Crystal	Space group	Case	Theory	Remark	Result	observed
Fe<sub>8</sub>Ni<sub>15</sub>C<sub>6</sub> (iron nickel carbide)	Fm-3m	-	PBE	-	max. atomic spin moment m<sub>s</sub> 1.860 μ_B	-
AgCdCoF<sub>6</sub> (silver cadmium cobalt fluoride)	P-31c	-	PBE+U	-	max. atomic spin moment m<sub>s</sub> 2.930 μ_B	-
V<sub>3</sub>WNi<sub>2</sub>C (vanadium tungsten nickel carbide)	Fd-3m	-	PBE	-	max. atomic spin moment m<sub>s</sub> 0.000 μ_B	-
MnS (manganese sulfide)	R-3m	+1.6% biaxial strain in the (0001) plane, other dimensions held	PBE	-	max. atomic spin moment m<sub>s</sub> 4.125 μ_B	unstrained MnS (α, Fm-3m): ordered moment = 5 μB (for Mn, 4.2 K)
HfCo<sub>4</sub>P<sub>2</sub> (hafnium cobalt phosphide)	P4<sub>2</sub>/mnm	-	PBE	-	max. atomic spin moment m<sub>s</sub> 0.290 μ_B	-
Eu<sub>2</sub>Ag<sub>5</sub>Al<sub>5</sub> intermetallic	Pmmm	-	PBE+U	-	max. atomic spin moment m<sub>s</sub> 6.730 μ_B	-
NaFeMnO<sub>4</sub> (sodium iron manganese oxide)	Imma	+1.5% uniaxial strain along [001]	LAK	-	max. atomic spin moment m<sub>s</sub> 4.116 μ_B	-
BaAgMn<sub>2</sub>F<sub>7</sub> (barium silver manganese fluoride)	Imma	-	PBE+U	-	max. atomic spin moment m<sub>s</sub> 4.680 μ_B	-
Mn2SeSO8	Amm2, orthorhombic	(001) biaxial strain, ε = +1%	PBE+U	-	max. atomic spin moment m<sub>s</sub> 4.685 μ_B	-
Rb4CrPtF12	R-3m	-	PBE	-	max. atomic spin moment m<sub>s</sub> 1.607 μ_B	-
Ti<sub>4</sub>CrN<sub>5</sub> (titanium chromium nitride)	I4/m	-	HSE06	-	max. atomic spin moment m<sub>s</sub> 2.633 μ_B	-
Pb2CdV2O8	P21/m	-	r2SCAN	-	max. atomic spin moment m<sub>s</sub> 0.000 μ_B	-
Lu<sub>2</sub>CoTiO<sub>6</sub> (lutetium cobalt titanium oxide)	Fm-3m	-	HSE06	doubtful: the run may have ended in a false, metastable or unconverged electronic or spin state	max. atomic spin moment m<sub>s</sub> 0.828 μ_B	-
FeZnTe<sub>2</sub> (iron zinc telluride)	P-4m2	+3.6% biaxial strain in the (001) plane	rev-vdW-DF2	-	max. atomic spin moment m<sub>s</sub> 2.796 μ_B; energy difference ΔE with respect to the unstrained lattice 8.330 meV/atom; average in-plane stress (tensile positive) 1.457 GPa	-
CoSeO3F	P21/c, #14	-	r2SCAN	-	max. atomic spin moment m<sub>s</sub> 3.060 μ_B	-
CsScMn<sub>2</sub>F<sub>10</sub> (cesium scandium manganese fluoride)	Pmma	-	PBE+U	-	max. atomic spin moment m<sub>s</sub> 3.950 μ_B	-
LaGdV<sub>2</sub>O<sub>6</sub> (lanthanum gadolinium vanadium oxide)	P4/mmm	at 4 GPa	HSEsol	not the ground state	max. atomic spin moment m<sub>s</sub> 7.013 μ_B	-
MoMnO<sub>4</sub> (molybdenum manganese oxide)	Cmmm	-	rVV10	-	max. atomic spin moment m<sub>s</sub> 3.340 μ_B	-
Ge2MoCrTe6	-	sheet	rVV10	-	max. atomic spin moment m<sub>s</sub> 3.141 μ_B	-
CoZnO<sub>2</sub> (cobalt zinc oxide)	P3m1	P3m1 order with 50% unlike pairs	PBE	-	max. atomic spin moment m<sub>s</sub> 2.445 μ_B	-
HfVTi<sub>2</sub>O<sub>8</sub> (hafnium vanadium titanium oxide)	Cmmm	+1.6% uniaxial strain along [100]	LDA+U	-	max. atomic spin moment m<sub>s</sub> 0.961 μ_B	-
spinel Ni<sub>2</sub>GeO<sub>4</sub>	-	spins alternating (001) planes	PBEsol+U	-	max. atomic spin moment m<sub>s</sub> 1.676 μ_B	Ni2GeO4 (cubic, Fd-3m): ordered moment = 2.2 μB (for Ni, 4.2 K)
Cr<sub>3</sub>Ag<sub>4</sub>CuO<sub>8</sub> (chromium silver copper oxide)	P2	-	r2SCAN	-	max. atomic spin moment m<sub>s</sub> 2.840 μ_B	-
MnZnSSe	Cm	-	PBE	-	max. atomic spin moment m<sub>s</sub> 4.064 μ_B	-
Rb<sub>2</sub>CoP<sub>2</sub>O<sub>7</sub>	Cc	-	PBE+U	-	max. atomic spin moment m<sub>s</sub> 2.720 μ_B	-
MoSTe	-	sheet, on the lattice of HfSTe	HSE06	-	max. atomic spin moment m<sub>s</sub> 2.137 μ_B	-
SrTi<sub>3</sub>O<sub>6</sub> (strontium titanium oxide)	P4/mmm	-	HSE06	-	max. atomic spin moment m<sub>s</sub> 1.665 μ_B	-
LiCr<sub>2</sub>IO<sub>6</sub>	P-31m	-	PBE+U	-	max. atomic spin moment m<sub>s</sub> 2.880 μ_B	-
VZr<sub>2</sub>F<sub>11</sub> (vanadium zirconium fluoride)	Ibam	-	PBE+U	-	max. atomic spin moment m<sub>s</sub> 1.890 μ_B	-
NbZrCrN3	I4mm	+1% biaxial strain in the (001) plane	PBE	doubtful: differences from other cells or methods may come from unequal k-meshes, smearings or other settings	max. atomic spin moment m<sub>s</sub> 2.222 μ_B	-
CsVBr<sub>3</sub> (cesium vanadium bromide)	P6<sub>3</sub>/mmc	+1.5% biaxial strain in the (10-10) plane	PBE	not the ground state	max. atomic spin moment m<sub>s</sub> 3.164 μ_B	unstrained CsVBr3 (CsNiCl3 type, P63/mmc): ordered moment = 1.87 μB (for V, neutron diffraction)
RbMnF<sub>4</sub> (rubidium manganese fluoride)	P2<sub>1</sub>/c	-	PBE+U	-	max. atomic spin moment m<sub>s</sub> 3.870 μ_B	ordered moment = 2.97 μB (for Mn, 1.5 K, neutron powder diffraction)